HSE06 gives AgZnZr (space group P$\bar{6}$m2) (remark: without LO-TO splitting) a top zone-centre optical mode of 184 1/cm.
HSE06 predicts that Ag$_5$Au$_2$ (space group C2/m) has a density of states within about 0.2 eV of the Fermi energy of 0.214 states/eV per atom.
HSE06 predicts that RbCuZnSe2 (space group Cmme) has a mean atomic volume of 26.8 Å³/atom.
PET-MAD-S 1.6 (machine-learned potential) predicts that As$_4$Hg$_2$SiSn (space group I$\bar{4}$) ((001) biaxial strain, ε$_∥$ = +2%, ε$_⊥$ = 0) has a lowest q = 0 optical phonon frequency ν$_{opt}$ (minus sign if imaginary) of 36.03 1/cm.
r2SCAN predicts that Co$_6$MoTa (space group P$\bar{6}$m2) (in the TaMoRh$_6$ lattice) (remark: doubtful) has a net magnetization of 0.69 μB/atom.
PET-OMAD-S (machine-learned potential) predicts that Sc2InN3 (space group C2/m) has a lowest q = 0 optical phonon frequency ν$_{opt}$ (minus sign if imaginary) of 128.7 1/cm.
PBEsol predicts that C$_2$TaTi$_2$V (space group Cm) (remark: without LO-TO splitting) has a top zone-centre optical mode of 722 1/cm.
r2SCAN gives GeSc (space group Cmcm) (-0.8% (001) biaxial strain) a density of states within about 0.2 eV of the Fermi energy of 0.473 states/eV per atom, a ⟨v$_F$⟩ of 4.758 10⁵ m/s, an E$_{strained}$ − E$_{unstrained}$ of 1.537 meV atom⁻¹ and an avg. in-plane stress (+ = tension) of -1.735 GPa.
PBEsol predicts that AlH$_4$Na (space group Cmcm) (in the NaGaH$_4$ lattice) has a lowest q = 0 optical phonon frequency ν$_{opt}$ (minus sign if imaginary) of 39.12 1/cm, an average high-frequency dielectric constant of 3.026 and a long-wavelength index of refraction (isotropic average) of 1.740.
PBEsol0+SOC predicts that Ba$_2$O$_6$ScTa (space group I4/m) (in the Sr$_2$ScTaO$_6$ lattice) has a calculated bandgap energy of 5.39 eV. When unstrained Ba2O6ScTa (Fm-3m) is measured, the band gap is 4.66 eV (powder, diffuse reflectance).
r2SCAN gives Ca2Co2O5 (space group Ima2) (remark: not the ground state) a density of states within about 0.4 eV of the Fermi energy of 0.228 states/eV per atom, a spin polarization near the Fermi level of -17.10 % and a largest atomic spin magnetic moment of 2.789 Bohr magnetons.
RPA@r2SCAN predicts that LiAlCl4 (space group I-4, #82) has a ΔH$_f$ of -1.93 eV atom⁻¹.